{"formula": "monoclinic lithium silver manganese oxide (Li3AgMn2O6)", "sg": "C2/m", "xc": "PBE+U", "maximum site-projected spin moment [μB]": 3.340}
{"formula": "hexagonal intermetallic ScFe6Sn6", "sg": "P6/mmm", "xc": "GGA-PBE", "unit-cell parameter a [Å]": 5.374, "c-axis lattice parameter [Å]": 8.902}
{"formula": "KLaTi2O6", "sg": "Pmm2", "xc": "WC", "calculated minimum vertical band gap [eV]": 2.056}
{"formula": "antifluorite dimagnesium plumbide", "case": "-2% uniaxial strain along [110]", "xc": "PET-OMat-S (machine-learned potential)", "volume [Å³ per atom]": 27.2, "measured": "unstrained Mg2Pb (Fm-3m): volume 26.62 Å³/atom (diffraction)"}
{"formula": "δ-WN", "sg": "P-6m2", "case": "+3% biaxial strain in the (0001) plane", "xc": "GGA-PBE", "strain perpendicular to the (0001) plane [%]": -2.293}
{"formula": "cubic intermetallic Sr4Bi3", "sg": "I-43d", "case": "+1.2% uniaxial strain along [111]", "xc": "GGA-PBEsol", "remark": "doubtful", "D(E) averaged from about 0.4 eV below to about 0.4 eV above EF [states/eV per atom]": 0.544}
{"formula": "zinc blende cadmium monosulfide", "sg": "F-43m", "xc": "GLLB-SC", "calculated band gap [eV]": 2.36, "measured": "band gap 2.4 eV (sphalerite)"}
{"formula": "monoclinic titanium ruthenium iridium silicide (TiRuIr2Si8)", "sg": "P2/m", "case": "at 4 GPa", "xc": "r²SCAN", "D(E) averaged from about 0.4 eV below to about 0.4 eV above EF [states/eV per atom]": 0.331}